Computed values

| compound | symmetry | experimental value | theory | result |
|---|---|---|---|---|
| CsAcTa2O7 | P4/mmm | - | r2SCAN shifted to the HSE06 gap | refractive index at long wavelengths 1.95; electronic permittivity 3.80; refractive index at 589 nm 1.98; birefringence at long wavelengths 0.055; birefringence at 589 nm 0.054; Abbe number 40 |
| Cs3KCd2Pb2 | Pm | - | r2SCAN shifted to the HSE06 gap + SOC | refractive index at long wavelengths 3.45; electronic permittivity 11.9; refractive index at 589 nm 3.03; birefringence at long wavelengths 0.774; birefringence at 589 nm 0.959; onset of direct absorption at 1 per μm 0.73 eV |
| C₅H₈ClN₃ | C2/m | - | r2SCAN+rVV10 shifted to the HSE06 gap | refractive index at long wavelengths 1.80; electronic permittivity 3.25; refractive index at 589 nm 1.86; birefringence at long wavelengths 0.415; birefringence at 589 nm 0.497; Abbe number 17 |
| RbTlGa₂Cl₈ | R3̄ | - | r2SCAN shifted to the HSE06 gap + SOC | refractive index at long wavelengths 1.73; electronic permittivity 2.98; refractive index at 589 nm 1.76; birefringence at long wavelengths 0.020; birefringence at 589 nm 0.021; Abbe number 37 |
| Cd₂ZnTeO₆ | R3 | - | r2SCAN shifted to the HSE06 gap | refractive index at long wavelengths 2.03; electronic permittivity 4.11; refractive index at 589 nm 2.08; birefringence at long wavelengths 0.036; birefringence at 589 nm 0.036; onset of direct absorption at 1 per μm 3.48 eV |
| C₂₃H₁₄O₃ | P1̄ | - | r2SCAN+rVV10 shifted to the HSE06 gap | refractive index at long wavelengths 1.87; electronic permittivity 3.51; refractive index at 589 nm 1.96; birefringence at long wavelengths 0.253; birefringence at 589 nm 0.344; Abbe number 12 |
| Sr5N2S2 | C2/m | - | r2SCAN+rVV10 shifted to the HSE06 gap | refractive index at long wavelengths 2.24; electronic permittivity 5.03; refractive index at 589 nm 2.56; birefringence at long wavelengths 0.101; birefringence at 589 nm 0.222; onset of direct absorption at 1 per μm 2.10 eV |
| Na₂VCl₆ | P2₁/c | - | r2SCAN+U shifted to the HSE06 gap | refractive index at long wavelengths 1.92; electronic permittivity 3.70; refractive index at 589 nm 2.06; birefringence at long wavelengths 0.057; birefringence at 589 nm 0.093; onset of direct absorption at 1 per μm 2.54 eV |
| TbScO3 | Pnma | electronic permittivity 4.2 (single crystal, oscillator fit of polarized infrared reflectivity); TbScO3 (Pnma): refractive index 2.11 (film, ellipsometry at 400 nm) | r2SCAN shifted to the HSE06 gap | refractive index at long wavelengths 2.00; electronic permittivity 4.01; refractive index at 589 nm 2.03; birefringence at long wavelengths 0.051; birefringence at 589 nm 0.054; Abbe number 45 |
| TlAtO₃ | R3m | - | r2SCAN shifted to the HSE06 gap | refractive index at long wavelengths 2.46; electronic permittivity 6.04; refractive index at 589 nm 2.65; birefringence at long wavelengths 0.157; birefringence at 589 nm 0.226; onset of direct absorption at 1 per μm 2.48 eV |
| Fr₄I₃Cl | Cmmm | - | r2SCAN+rVV10 shifted to the HSE06 gap | refractive index at long wavelengths 1.70; electronic permittivity 2.90; refractive index at 589 nm 1.74; birefringence at long wavelengths 0.004; birefringence at 589 nm 0.004; Abbe number 29 |
| Pb₂InTaO₆ | C2/m | - | r2SCAN shifted to the HSE06 gap + SOC | refractive index at long wavelengths 2.40; electronic permittivity 5.77; refractive index at 589 nm 2.51; birefringence at long wavelengths 0.033; birefringence at 589 nm 0.044; Abbe number 17 |
| Bi₂TeSI₂ | Pm | - | r2SCAN shifted to the HSE06 gap + SOC | refractive index at long wavelengths 3.33; electronic permittivity 11.1; refractive index at 589 nm 3.67; birefringence at long wavelengths 0.429; birefringence at 589 nm 0.107; onset of direct absorption at 1 per μm 1.17 eV |
| CsAlF₄·2H₂O | C2/c | - | r2SCAN shifted to the HSE06 gap | refractive index at long wavelengths 1.43; electronic permittivity 2.06; refractive index at 589 nm 1.44; birefringence at long wavelengths 0.017; birefringence at 589 nm 0.017; Abbe number 100 |
| Cs3Ca2At2Br5 | I4/mmm | - | r2SCAN+rVV10 shifted to the HSE06 gap | refractive index at long wavelengths 1.80; electronic permittivity 3.25; refractive index at 589 nm 1.85; birefringence at long wavelengths 0.022; birefringence at 589 nm 0.025; Abbe number 26 |
| Ta₂Ir₂SnGe | Pm | - | r2SCAN shifted to the HSE06 gap | refractive index at long wavelengths 3.92; electronic permittivity 15.4; refractive index at 589 nm 4.68; birefringence at long wavelengths 0.004; birefringence at 589 nm 0.024; onset of direct absorption at 1 per μm 2.29 eV |